Q: What does revPBE0 give for tetragonal BaO2 (I4/mmm) (+0.75% uniaxial strain along [001])?
A: The calculated lowest direct band-gap energy E_dir is 4.702 eV.

Q: What does RS-DDH+SOC give for CaTlO₆Cl (P312)?
A: The calculated lowest direct band-gap energy E_dir is 3.366 eV.

Q: What does GW (G0W0 from r2SCAN) give for In₃AlSbP₃ (Pmm2)?
A: The calculated lowest direct band-gap energy E_dir is 1.261 eV.

Task: estimate the DFT-LDA result for CaAgSCl (R-3m).
Answer: calculated lowest direct band-gap energy E_dir 1.799 eV

Q: What does DFT (PBEsol) give for Mg₂SiGeP₄ (I-4)?
A: The calculated lowest direct band-gap energy E_dir is 1.293 eV.

Task: estimate the DFT (r2SCAN) result for ordered Si₀.₅Sn₀.₅ (P-6m2) (-1% equibiaxial strain in (0001)).
Answer: calculated lowest direct band-gap energy E_dir 0.531 eV

Task: estimate the r2SCANh result for γ-InSe (R3m) (-2.4% [11-20] uniaxial strain, lateral dimensions fixed).
Answer: calculated lowest direct band-gap energy E_dir 1.442 eV
When unstrained InSe (rhombohedral, R3m) is measured, the smallest direct gap is 1.35 eV.

Q: What does B1WC give for Ba2AuP (Fm-3m)?
A: The calculated lowest direct band-gap energy E_dir is 1.450 eV.

Q: What does HSE06+D3(BJ) give for ZrS3 (P21/m) (+1.5% uniaxial strain along [010])?
A: The calculated lowest direct band-gap energy E_dir is 2.098 eV, the strain-induced change in total energy is 2.123 meV/atom and the uniaxial stress (+ tensile, − compressive) is 2.248 GPa.
In the lab, unstrained ZrS3 (ZrSe3 type, P21/m) shows a smallest direct gap of 2.57 eV (single crystal, E perpendicular to b, optical absorption).

Task: estimate the evGW0@r2SCAN result for Cs₂LiAlCl₆ (Fm-3m) (external pressure of 0.5 GPa).
Answer: calculated lowest direct band-gap energy E_dir 7.201 eV

Task: estimate the HLE16 result for NaLiIn₂Se₄ (I-4).
Answer: calculated lowest direct band-gap energy E_dir 2.364 eV

Q: What does optPBE-vdW give for InAl5As6 (C222)?
A: The calculated lowest direct band-gap energy E_dir is 1.274 eV.

Task: estimate the MS2 result for Sr₂PtSe (P4/mmm) (same cell size and shape as Ba₂PtSe).
Answer: calculated lowest direct band-gap energy E_dir 1.165 eV

Task: estimate the hybrid DFT (HSE06) result for HgZn₄SSe₄ (R3m).
Answer: calculated lowest direct band-gap energy E_dir 1.191 eV

Task: estimate the hybrid DFT (HSE06) result for stannite Cu₂HgGeS₄ (I-42m) (-2.25% [110] uniaxial strain, lateral dimensions fixed).
Answer: calculated lowest direct band-gap energy E_dir 1.262 eV, strain-induced change in total energy 4.131 meV/atom and uniaxial stress (+ tensile, − compressive) -2.943 GPa
Measurements on unstrained Cu2HgGeS4 (high-temperature orthorhombic, Pmn21) find a band gap of 1.6 eV.

Task: estimate the HSE06+D3(BJ) result for HfSn₃S₄Se₄ (P3m1).
Answer: calculated lowest direct band-gap energy E_dir 1.187 eV

Q: What does rVV10 give for SnBr₂ (C2/m)?
A: The calculated lowest direct band-gap energy E_dir is 1.907 eV.
Experiment gives SnBr2 (Pnma) a band gap of 3.4 eV.

Task: estimate the rVV10 result for C₂N₂ (Pbca) (external pressure of 3 GPa).
Answer: calculated lowest direct band-gap energy E_dir 3.836 eV

Q: What does HISS give for Ag₂HSeI (P2₁/m) (same cell size and shape as K₂HSeI) (remark: doubtful: a control may not isolate what it is meant to, or may not be quite as described)?
A: The calculated lowest direct band-gap energy E_dir is 2.735 eV.

Q: What does GW (G0W0 from r2SCAN) give for zinc blende CdS (shear strain of +4.5% between the [110] and [001] directions)?
A: The calculated lowest direct band-gap energy E_dir is 2.133 eV.
In experiments on unstrained CdS (sphalerite, F-43m), the band gap is 2.42 eV (298 K).

Task: estimate the HSE12+SOC result for ordered Ga₀.₄Al₀.₆N (R3m).
Answer: calculated lowest direct band-gap energy E_dir 4.606 eV
Experimentally, Ga0.4Al0.6N (alloy, P63mc) has a band gap of 5.0 eV (film, 10 K, band-edge photoluminescence peak).

Task: estimate the SCAN0 result for LiScAuAl (F-43m).
Answer: calculated lowest direct band-gap energy E_dir 2.240 eV

Task: estimate the r2SCAN+rVV10 result for GaInAl₂O₆ (P-3m1).
Answer: calculated lowest direct band-gap energy E_dir 3.561 eV

Task: estimate the r2SCAN+rVV10 result for SiSH₂ (Cm).
Answer: calculated lowest direct band-gap energy E_dir 2.633 eV